First-principles data

HSE06@PBE run on orthorhombic ordered GaP0.4As0.6 (100) surface (Imm2, #44), d_slab = 7.9 Å finished: calculated band gap = 1.69 eV [lab value: bulk GaP0.4As0.6 (alloy, F-43m): band gap 1.91 eV (300 K)]
PBE run on tetragonal InLiMgNi (I-4m2, #119) finished: electronic DOS in a window of about ±0.4 eV centered on the Fermi energy = 0.414 states/eV per atom, excess enthalpy over a mechanical mixture of Fm-3m MgNi2In and Fm-3m MgLi2In = -40.80 meV/atom
SevenNet-l3i5 (machine-learned potential) run on monoclinic ordered MgSn0.5Si0.5N2 (C2, #5), neutral Mg_Si center, 32 atoms per supercell, pure elements as reference finished: formation enthalpy = 5.06 eV
WC run on B1 GaN (001) surface, d_slab = 12.8 Å finished: VBM depth below vacuum = 4.80 eV [lab value: GaN (P63mc): ionisation energy 7.5 eV (p-type; sum of electron affinity and band gap)]
MACE-MPA-0+D3(BJ) (machine-learned potential) run on monoclinic ordered Na1.5Li0.5CO3 (Cm, #8) finished: Γ-point frequency of the computational cell's topmost phonon branch = 1427 cm-1
PBE+U run on tetragonal SrTiO3 (I4/mcm) finished: V/N = 12.4 Å³/atom [lab value: volume 11.84 Å³/atom (diffraction)]
PBE run on orthorhombic Mn2NiPt (Cmmm, #65) finished: magnetic moment = 2.15 μ_B/atom
r2SCAN run on rhombohedral ordered Hf0.5Zr0.5N (R-3m, #166) finished: electronic DOS in a window of about ±0.4 eV centered on the Fermi energy = 0.307 states/eV per atom
r2SCAN run on cubic CHf4N3 (Pm-3m, #221) finished: lattice parameter a = 4.542 angstrom
PBE+D3(BJ) run on Pt2Se3Te (P-3m1), neutral Se vacancy (site 2 of 3), 36-atom cell, from the pure elements finished: formation enthalpy = 2.08 eV
LDA run on trigonal Pt2Se6Zr (P-3m1, #164), I_Se center (site 2 of 3), 1 of 24 replaced (remark: doubtful: it includes the strain energy of another functional's geometry) finished: substitution energy = 0.02 eV
PBEsol run on monoclinic ordered WS1.5Se0.5 (Cm, #8), two-dimensional structure, 2 monolayers finished: calculated minimum direct band gap = 1.424 eV
r2SCAN run on Bi2Ca, (001) thin film, thickness of about 9 Å, with substitution of the outermost Ca by Ba (remark: doubtful) finished: electronic DOS in a window of about ±0.2 eV centered on the Fermi energy = 0.388 states/eV per atom
PBE run on HfSnSi2O8 (Cmm2), neutral H interstitial, 24-atom cell, from the pure elements finished: formation enthalpy = 1.57 eV
r2SCAN+SOC run on hexagonal PtRu5 (P-6m2, #187), biaxially strained by +1.5% in the (0001) plane finished: electronic DOS in a window of about ±0.4 eV centered on the Fermi energy = 0.942 states/eV per atom
PET-OMAD-S (machine-learned potential) run on Mg3ZnS4 (R-3m), (11-20) surface, 7.3 Å film finished: specific surface energy = 0.79 J/m^2
PBE run on cubic ordered Sn0.5Ge0.5 (110) surface (F-43m, #216), H-passivated thin film, t = 6.5 Å finished: electron affinity (EA) = 3.84 eV
HSE06@PBE run on monoclinic Mg2S3Te3Zn4 (010) surface (Cm, #8), d_slab = 12.4 Å finished: calculated minimum direct band gap = 2.579 eV
PBEsol run on monoclinic ordered BeZn2Te1.5Se1.5 (Cm, #8) finished: V/N = 23.2 Å³/atom
PBE run on trigonal AlAsGaN (P3m1, #156) finished: electronic DOS in a window of about ±0.2 eV centered on the Fermi energy = 0.142 states/eV per atom, avg. Fermi velocity vF = 4.041 10⁵ m/s
LDA run on monoclinic Hf2S6Zr (C2/m, #12), two-dimensional structure, 2 monolayers (remark: doubtful) finished: electron effective mass = 0.42 m_e
r2SCAN run on Zr3Cu2Pd2Si2 (Amm2) finished: electronic DOS in a window of about ±0.4 eV centered on the Fermi energy = 0.418 states/eV per atom
PBE+D3(BJ) run on monoclinic ordered Hf0.5Zr0.5S2 (C2/m, #12), two-dimensional structure, 2 monolayers finished: energy of cleavage = 0.42 J/m^2
r2SCAN run on rhombohedral Bi2V3 (R-3m, #166) finished: E_form = 0.12 eV atom⁻¹
PBEsol run on hexagonal close-packed Ti (0001) surface, d_slab = 18.3 Å finished: calculated band gap = 0.00 eV [lab value: bulk Ti (P63/mmc): band gap 0 eV (a metal, no gap)]
PBEsol run on rhombohedral Al3O6Y (R3, #146), neutral V_Al center (site 2 of 3), cell size N_atoms = 40 finished: total spin magnetic moment of the cell = 3 Bohr magnetons, largest single-site spin moment (m_max) = 0.229 Bohr magnetons
MACE-MPA-0 (machine-learned potential) run on monoclinic NbO4Y (P2/c, #13) finished: bulk modulus B = 143 GPa
PBEsol run on Ge3SiO8 (C2/m), Bi substituting for Ge (site 2 of 2), 16.7% Bi (remark: doubtful) finished: calculated largest Eg near the Fermi energy = 0.490 eV
PBEsol run on B3NP2, two-dimensional structure finished: mean nearest-neighbour distance = 1.592 angstrom, separation of the outermost nuclei along the surface normal = 0.000 angstrom, lattice parameter a = 5.154 angstrom, mean separation ⟨d⟩ between nitrogen and its 3 closest neighbors = 1.456 angstrom, mean separation ⟨d⟩ between phosphorus and its 3 closest neighbors = 1.863 angstrom
WC run on cubic GePb (110) surface (F-43m, #216), d_slab = 13.6 Å finished: vacuum work function = 4.31 eV
PBEsol run on HfZrCN (P3m1), (11-20) surface, 9.6 Å film finished: specific surface energy = 3.08 J/m^2
PBEsol+D3(BJ) run on zinc-blende AlP (110) surface, d_slab = 5.8 Å (remark: doubtful: it includes the strain energy of another functional's geometry) finished: specific surface energy = 1.34 J/m^2